Calculated properties

r2SCAN gives MnFe2 (C2/m) a net magnetic moment μ of 0.00 μB per atom.

When unstrained Cs2PtCl6 (Fm-3m) is measured, the optical gap is 2.16 eV (powder). HSE06 predicts that vacancy-ordered double perovskite cesium hexachloroplatinate(IV) (Fm-3m) (+1.6% uniaxial strain along [110], other dimensions held) has a calculated E_g^dir of 3.473 eV.

PBEsol+DMFT predicts that FeLa2LiO6 (R-3) (-3% biaxial strain in the (11-20) plane) (remark: not the ground state) has a maximum long-time d-shell magnetic moment in the paramagnetic phase of 2.793 Bohr magnetons and a largest instantaneous d-shell moment m_inst of 3.065 Bohr magnetons.

MACE-MPA-0 (machine-learned potential) gives BiSb3S3Te3 (Imm2) (at 4 GPa) a volume per atom of 26.4 Å³/atom.

r²SCAN+rVV10 gives SnCr3 (Pm-3n) a N(E) within ~0.2 eV of E_F of 0.881 states/eV per atom.

SOGGA gives Ge4Sn4S2Te5Se (P2/m) an E_f of -0.23 eV per atom.

MACE-MPA-0 (machine-learned potential) predicts that W5Ta2Nb (Pm) has an E_f of -0.07 eV per atom.

WC predicts that Sr2GeS3 (C2/c) (on the lattice of Sr2SnS3) has a directionally averaged hole effective mass (harmonic mean) of 1.158 m_e.

r2SCAN predicts that BiHfMg2O6 (R3) (-2.4% biaxial strain in the (0001) plane) has a N(E) within ~0.2 eV of E_F of 0.479 states/eV per atom and a ⟨σ_∥⟩ (tension positive) of -7.948 GPa.

rVV10 gives AlNi4U (F-43m) a N(E) within ~0.2 eV of E_F of 1.640 states/eV per atom.

EAM (force field) gives Co4NiAg3 (R-3m) a bulk elastic modulus of 152 GPa.

SevenNet-l3i5 (machine-learned potential) gives TaYMgCaO6 (F-43m) a volume per atom of 12.3 Å³/atom.

PET-OMAD-S+D3(BJ) (machine-learned potential) predicts that VNO2F6 (Cmmm) has a volume per atom of 12.9 Å³/atom.

HSE06 gives GaCaAsO (P63mc) (+1.5% shear strain between [0001] and [1-100]) a calculated band-gap energy of 2.43 eV.

OFR2 gives SrPbHf2O6 (Pmma) (Pmma order with 67% unlike pairs) a calculated band-gap energy of 3.50 eV.

As measured, Mn2CoAl (F-43m) has a saturation moment per atom of 0.4875 μB (polycrystal, 5 K, SQUID). PBEsol predicts that inverse Heusler Mn2CoAl (F-43m) (remark: doubtful) has a net magnetic moment μ of 0.50 μB per atom.